DFT results

crystal	symmetry	system	method	remark	result	observed
potassium thorium tin sulfide K2ThSnS4	#10	lattice parameters set to Rb2ThSnS4 values	HSE	without LO-TO splitting	top zone-centre optical mode 283 cm^-1	-
zirconium titanium hafnium nitride Zr4TiHfN6	#156	-	MS2	doubtful: it includes the strain energy of another functional's geometry	formation energy -1.85 eV atom⁻¹	-
Al3BP4	R3m	-	AM05	doubtful: it includes the strain energy of another functional's geometry	formation energy -0.30 eV atom⁻¹	-
barium strontium hafnium oxide Ba3SrHf4O12	#38	under biaxial strain of +2.4% in the (001) plane	GGA-PBEsol	-	strain-induced change in total energy 14.90 meV per atom; mean in-plane stress (negative in compression) 6.877 GPa	-
HfTaAl2 intermetallic	#65	-	PET-OMAD-S (machine-learned potential)	-	B0 131 GPa	-
Pt2SeS	#69	uniaxial [100] strain of -2.25%, laterally clamped	rev-vdW-DF2	-	strain-induced change in total energy 5.394 meV per atom; uniaxial tensile stress (negative in compression) -3.874 GPa	-
La2Y2PSbBi2	P2/m	-	GGA-PBEsol	-	mean density of states in a window of roughly ±0.2 eV centred on EF 0.174 states/eV per atom	-
DyTi2Co2 intermetallic	#139	+1.5% uniaxial strain parallel to [100]	PBEsol+U+SOC	-	net magnetic moment μ 1.03 Bohr magnetons per atom	-
VRuFe4 intermetallic	#216	-	MACE-MPA-0 (machine-learned potential)	-	minimum optical phonon frequency ω_min at the Γ point (imaginary modes negative) 120.8 cm^-1	-
VPd intermetallic	#51	-	PET-OMAD-S (machine-learned potential)	without LO-TO splitting	top zone-centre optical mode 250 cm^-1	-
Mn4FeGa intermetallic	#12	-	HSE	-	net magnetic moment μ 3.27 Bohr magnetons per atom	-
Sr3AsBr3	#221	lattice parameters set to Sr3SbBr3 values	GGA-PBEsol	-	minimum optical phonon frequency ω_min at the Γ point (imaginary modes negative) 36.56 cm^-1	-
MgZnHg4Se4Te2	#8	-	r2SCAN+D3(BJ)-ATM+SOC	-	calculated direct band gap 0.164 eV	-
CdHfAs2	R-3m	-	r²SCAN	-	average volume per atom 21.8 Å3/atom	-
Sc4NiIr3	I4/mmm	-	PET-OMat-S (machine-learned potential)	-	single-crystal elastic constant C44 70.92 GPa; Poisson's ratio (Voigt–Reuss–Hill average) 0.324; speed of sound (longitudinal, polycrystalline) 4.679 km/s; transverse wave speed cT in a polycrystalline solid 2.387 km/s; Debye temperature ΘD from the average sound velocity 311.7 K	-
Si4GeSn3	R3m	-	PET-OMAD-S (machine-learned potential)	without LO-TO splitting	top zone-centre optical mode 445 cm^-1	-
Ga2PSb	P3m1	+1% uniaxial strain along [1-100], other dimensions held	r2SCAN+SOC	-	mean density of states in a window of roughly ±0.2 eV centred on EF 0.024 states/eV per atom	-
SrSnS2	R-3m	-	GGA-PBEsol	-	average volume per atom 25.5 Å3/atom	-
SrAuZn2Ga intermetallic	#44	-	PET-MAD-S 1.6 (machine-learned potential)	-	Hill shear modulus 23.09 GPa; VRH-averaged elastic modulus E 61.89 GPa; Poisson's ratio (Voigt–Reuss–Hill average) 0.341; speed of sound (longitudinal, polycrystalline) 3.507 km/s; transverse wave speed cT in a polycrystalline solid 1.725 km/s; Debye temperature ΘD from the average sound velocity 209.8 K	-
tantalum vanadium oxide Ta3VO10	#1	-	GGA-PBEsol	-	average volume per atom 11.5 Å3/atom	-
strontium manganese oxide Sr2MnO3	#71	-0.5% uniaxial strain parallel to [010]	MS1	-	mean density of states in a window of roughly ±0.2 eV centred on EF 0.131 states/eV per atom; spin polarisation in the vicinity of the Fermi level 11.22 %; maximum atom-resolved spin moment 3.104 Bohr magnetons	-
cubic ReO3	Pm-3m	-	MS-B86bl	-	average volume per atom 13.5 Å3/atom	volume 13.02 Å³/atom (diffraction)
BaHSCl	#186	-	r²SCAN	-	average volume per atom 26.4 Å3/atom	-
Mg2Zn2STe3	#25	-	GGA-PBEsol	doubtful	static dielectric constant ε0 9.8	-
HfPt2Ga intermetallic	#194	ε_biax = +1.5% in the (11-20) plane, all other strains zero	r²SCAN	-	calculated electronic band gap 0.00 eV	-
cesium potassium rhodium chloride Cs2KRhCl6	#225	-	GGA-PBEsol	-	static dielectric constant ε0 7.5	-
TiSn2S3Se3	R3	-	MACE-MPA-0+D3(BJ) (machine-learned potential)	without LO-TO splitting	top zone-centre optical mode 284 cm^-1	-
Hf3TiZn4	Im-3m	-	SevenNet-l3i5 (machine-learned potential)	-	B0 119 GPa	-
FrCsAt2	#123	-	PET-MAD-S 1.6 (machine-learned potential)	-	single-crystal elastic constant C44 5.85 GPa; Poisson's ratio (Voigt–Reuss–Hill average) 0.189; speed of sound (longitudinal, polycrystalline) 1.632 km/s; transverse wave speed cT in a polycrystalline solid 1.010 km/s; Debye temperature ΘD from the average sound velocity 85.38 K	-
titanium niobium silicide TiNbSi4	#2	-	r2SCAN-L	doubtful: it includes the strain energy of another functional's geometry	formation energy -0.38 eV atom⁻¹	-
lead iron iodide PbFe2I6	#12	lattice parameters set to PbMn2I6 values	rVV10	-	maximum atom-resolved spin moment 3.459 Bohr magnetons	-
Be4Se3O	#215	uniaxial [110] strain of +2%, laterally clamped	GGA-PBEsol	-	strain-induced change in total energy 3.199 meV per atom; uniaxial tensile stress (negative in compression) 3.666 GPa	-